Simulation summary

Within DFT (PBE), P2Te3(010) in #62 (3.8 Å film) is found to have an ionization energy of 5.0 eV. Within DFT (PBEsol), rock-salt ScSe(001) (21.6 Å film) is found to have an E_vac − E_F of 3.2 eV. Within PBE+D3(BJ), SnGe2 in #8 is found to have a DOS within ~0.4 eV of E_F of 0.093 states/eV per atom. B2 RuAl in Pm-3m was studied in PET-OMAD-S (machine-learned potential), where its bulk modulus K equals 205 GPa. In experiments on it, the bulk modulus is 208 GPa. w-BN in P63mc was studied in HSE06@PBE, where its calculated VBM–CBM gap equals 6.6 eV. In experiments on BN (phase not stated), the band gap is 6.4 eV (300 K, indirect). Within DFT (PBE), a (0001) thin film of Ir2Ni (about 13 Å thick ({111} on the underlying cubic axes), with Ru for the outermost Ir) is found to have a mean NN distance of 2.557 Å, a distance between the outermost atomic planes of 10.42 Å and a distance from a substituent to the closest unsubstituted atom of the slab of 2.526 Å. Within HSE06@PBE, a neutral Se vacancy in PbCdSSe in #160 (28-atom cell) is found to have a calculated largest gap near E_F of 0.846 eV and a calculated occupied-unoccupied gap of 0.352 eV. WRuO4 in P-421m was studied in DFT (PBEsol), where its lowest optical-branch frequency at the BZ center (negative for an imaginary mode) equals 137.0 cm-1. Ca3SnTe4 in #221 was studied in DFT (PBEsol), where its electron effective mass m* equals 0.09 m0. CsNiCl3 in #194 was studied in DFT (PBEsol), where its formation enthalpy equals -1.3 eV atom⁻¹. Ti incorporated on the Cr sublattice in rhombohedral LaCrO3 (1 in 8) was studied in DFT (PBEsol), where its net spin magnetic moment per cell equals 1.998 μ_B and its largest atomic spin magnetic moment equals 2.574 μ_B. Within DFT (r2SCAN), a neutral H interstitial in AlBN2 in #156 (under -1% of biaxial strain in the (0001) plane, 36-atom cell) is found to have a net spin magnetic moment per cell of 1 μ_B and a largest atomic spin magnetic moment of 0.294 μ_B. Ti2CSn MAX phase was studied in AM05, where its DOS within ~0.4 eV of E_F equals 0.470 states/eV per atom. Cu substituting for Mg in CaMgS2 in R-3m (1 in 7) was studied in DFT (PBEsol), where its net spin magnetic moment per cell equals 0.999 μ_B and its largest atomic spin magnetic moment equals 0.387 μ_B. The (110) surface of SnS2 in Pa-3 (9.0 Å film) was studied in optB88-vdW, where its E_surf equals 0.1 J/m2. Within DFT (r2SCAN), Al2PAs(11-20) in #156 (9.8 Å film) (remark: doubtful: it includes the strain energy of another functional's geometry) is found to have an E_surf of 0.8 J/m2. A sheet of Ge2Al2S5 in P-3m1 (2 layers) was studied in DFT (r2SCAN) (remark: doubtful), where its DOS within ~0.2 eV of E_F equals 0.025 states/eV per atom. Ta2O5(010) in #65 (19.7 Å film) was studied in optB88-vdW (remark: doubtful: it includes the strain energy of another functional's geometry), where its E_surf equals 1.0 J/m2. HfZrTi2O8 in #1 was studied in DFT (PBE), where its calculated VBM–CBM gap equals 2.6 eV. Within hybrid DFT (HSE06), Hg5Se4Te in #119 is found to have a calculated VBM–CBM gap of 0.0 eV. zinc-blende InP in F-43m was studied in DFT (LDA), where its lattice constant a equals 5.833 Å. Experiment gives it a = 5.869 Å (cubic). SnGe7 in #215 was studied in GFN1-xTB (tight binding), where its DOS within ~0.4 eV of E_F equals 0.067 states/eV per atom. A nanosheet of Bi2Sb4Te9 in #8 (2 layers) was studied in PBEsol+D3(BJ), where its calculated VBM–CBM gap equals 0.5 eV. Within PBE+D3(BJ), WTe2 in #31 is found to have a lattice constant a of 3.481 Å, a b of 6.261 Å, a c-axis lattice parameter of 13.50 Å, a density of 9.909 g/cm3, a mean NN distance of 2.740 Å and a mean interlayer d-spacing of 6.751 Å. As measured, it has a = 3.496, b = 6.282, c = 14.073 Å (orthorhombic Td, earlier experimental lattice parameter, on the paper's own axes) and a density of 9.43 g/cm³ (orthorhombic, 298 K). In2Ga2TeSe3 in #42 was studied in PET-OMAD-S (machine-learned potential), where its frequency of the highest optical mode at Γ in the computed cell equals 255.4 cm-1. Within DFT (PBEsol), a (101) film of Hf2Ge (about 8 Å thick) is found to have a lattice constant a of 5.331 Å, a b of 5.331 Å, a mean NN distance of 2.742 Å and a distance between the outermost atomic planes of 6.569 Å. HfCoNiSi2(100) in #119 (7.4 Å film) was studied in DFT (LDA), where its DOS within ~0.2 eV of E_F equals 0.760 states/eV per atom. Within DFT (PBEsol), As incorporated on the S sublattice (site 1 of 2) in a sheet of Hf3S5Se (20% As) (remark: doubtful) is found to have a net spin magnetic moment per cell of 0.360 μ_B and a largest atomic spin magnetic moment of 0.086 μ_B. ScInN2 in Pmmn was studied in r²SCAN+rVV10 (remark: doubtful: it includes the strain energy of another functional's geometry), where its formation enthalpy equals -1.1 eV atom⁻¹. IrS2(001) in #205 (11.3 Å film) was studied in DFT (PBE), where its E_vac − E_F equals 5.0 eV. A neutral Sb-on-As antisite defect (site 2 of 4) in Ga3As2Sb in #156 (36-atom cell) was studied in DFT (PBE), where its average outward displacement of the defect's nearest neighbors equals 0.129 Å and its max. displacement of host atoms equals 0.130 Å. Within hybrid DFT (HSE06), β-Si3N4 is found to have a calculated smallest valence-to-conduction band gap at the same k-point of 5.936 eV. As measured, Si3N4 (Fd-3m) has a band gap of 4.85 eV (powder, soft X-ray emission and absorption).